First-principles data

r2SCAN gives GeLa4Si3 [Pmm2] ((001) in-plane biaxial strain of -1.5%) a distance from La to its farthest first-shell neighbor of 3.326 Å and a relative change in the (001) interplanar spacing of 0.879 %. HSE06 gives B2Fe5Zr [Immm] (ferromagnetic) a calculated bandgap energy of 0.00 eV. r2SCAN predicts that Ag8HfZr [C2/m] has a near-Fermi-level density of states (DOS, window half-width ≈ 0.2 eV) of 0.421 states/eV per atom. r2SCAN+SOC predicts that Ta2W3 [I4/mmm] has an atomic volume of 16.6 Å³/atom. PBE gives kagome LuMn6Sn6 [P6/mmm] an atomic volume of 17.6 Å³/atom. PBEsol+DMFT predicts that TiAlO3 [R-3] (+0.5% biaxial strain in the (0001) plane) has a calculated bandgap energy of 0.00 eV. vdW-DF2 predicts that GaInSb2 [P3m1] has an elastic constant C44 of 14.69 GPa, a Poisson's ratio (Voigt–Reuss–Hill average) of 0.254, an empirical Vickers hardness estimate of 2.651 GPa, a longitudinal acoustic velocity (polycrystalline average) of 3.312 km s⁻¹, a speed of sound (shear waves, polycrystal) of 1.902 km s⁻¹ and a Debye temperature Θ_D from the average sound velocity of 189.4 K. LDA predicts that Cd2HgS2Se [P3m1] (remark: without LO-TO splitting) has a highest Γ-point phonon frequency of 289 1/cm. SevenNet-0 (machine-learned potential) gives Fe2Ni6Pd [C2/m] a formation energy of -0.03 eV atom⁻¹. SCAN gives LaLuMgO4 [Aem2] an electron effective mass m* of 1.21 mₑ. PBEsol predicts that AlBN2 [P3m1] has a lattice parameter a of 2.851 Å, a c of 4.665 Å, a density ρ of 3.327 g/cm3, an average nearest-neighbor distance ⟨d_NN⟩ of 1.641 Å, a shortest center-to-vertex distance in the B coordination polyhedron of 1.518 Å and a distance from B to its farthest first-shell neighbor of 1.518 Å. HSE06 gives Na2O [Fd-3m] (+1% biaxial strain in the (111) plane) an atomic volume of 41.1 Å³/atom. As measured, unstrained Na2O (Fm-3m) has a volume of 14.25 Å³/atom (diffraction).